We ran DFT-r2SCAN on NbTiB4 (No. 191) and found that its average volume per atom is 8.9 Å³ per atom. When Mg2TlLiTe3 (No. 156) is calculated with r²SCAN+rVV10, the density is 4.85 g/cc, the signed distance to the hull of all other phases (positive above) is 21 meV atom⁻¹ and the atomisation energy per atom is 3.05 eV per atom. When InCu3S4 (No. 115) is calculated with DFT-PBEsol, the formation energy from the elements is -0.35 eV per atom. Measurements on PtZnF6 (R-3) find a volume of 12.37 Å³/atom (diffraction). We ran DFT-r2SCAN on PtZnF6 (No. 148) and found that its average volume per atom is 12.3 Å³ per atom.